Calculated properties

DFT (PBEsol) predicts that 2H-YCuO2 (uniaxial strain ε = -0.8% along [0001]) has a calculated direct gap E_g,dir of 2.742 eV.

hybrid DFT (HSE06) predicts that wurtzite CdTe (P63mc) (+3% biaxial strain in the (11-20) plane, other dimensions held) has a calculated direct gap E_g,dir of 1.246 eV, a ΔE vs. the undeformed cell of 16.74 meV atom⁻¹ and an avg. in-plane stress (+ = tension) of 2.373 GPa. When CdTe (P63mc) is measured, the band gap is 1.47 eV (film, UV-Vis absorption).